Computed values

Measurements on LiF (Fm-3m) find a volume of 8.17 Å³/atom (diffraction). PBEsol predicts that LiF has a volume of 8.0 Å³ per atom.
PET-OMAD-S (machine-learned potential) gives ordered Ga0.5In0.5N in P-4m2, no. 115 a volume of 13.3 Å³ per atom.
BLYP gives AuAg in P3m1, no. 156 (remark: doubtful) a mean Fermi velocity of 13.01 10⁵ m/s.
PBE gives InAlN2 in R3m (+1.5% biaxial strain in the (0001) plane) a mean electron mass of 0.13 electron masses.
WC gives CuRuWTi in P4mm, no. 99 a density of states within about 0.2 eV of the Fermi level of 0.470 states/eV per atom and a mean Fermi velocity of 3.695 10⁵ m/s.
RPBE gives hcp Ba a density of states within about 0.4 eV of the Fermi level of 1.259 states/eV per atom and an energy relative to the bcc structure of 166.3 meV/atom.
PBEsol gives Ag2Y in I4/mmm, no. 139 (same cell size and shape as ScAg2) a mean distance to the nearest neighbour of 2.849 Å and a mean distance from the Y site to its 10 nearest neighbours of 2.902 Å.
WC gives Os in P6_3/mmc, no. 194 a resistivity times mean free path, ρλ (along c) of 4.316 10⁻¹⁶ Ω m².
r2SCAN predicts that Al5Cu in P4/mmm, no. 123 has a density of states within about 0.2 eV of the Fermi level of 0.377 states/eV per atom.
PBEsol gives CuAu-ordered Ga0.5Al0.5As (-0.8% [001] uniaxial strain) a volume of 22.7 Å³ per atom.
PBEsol predicts that PtAl2 in I4/mmm, no. 139 has a density of states within about 0.2 eV of the Fermi level of 0.239 states/eV per atom, a mean Fermi velocity of 9.525 10⁵ m/s, a shear modulus (Hill average) of 45.29 GPa, a Young's modulus (Hill average) of 124.0 GPa and a Poisson's ratio (Hill average) of 0.369.
PBEsol gives MgPb2S2Se in P-3m1, no. 164 a computed band gap of 0.22 eV.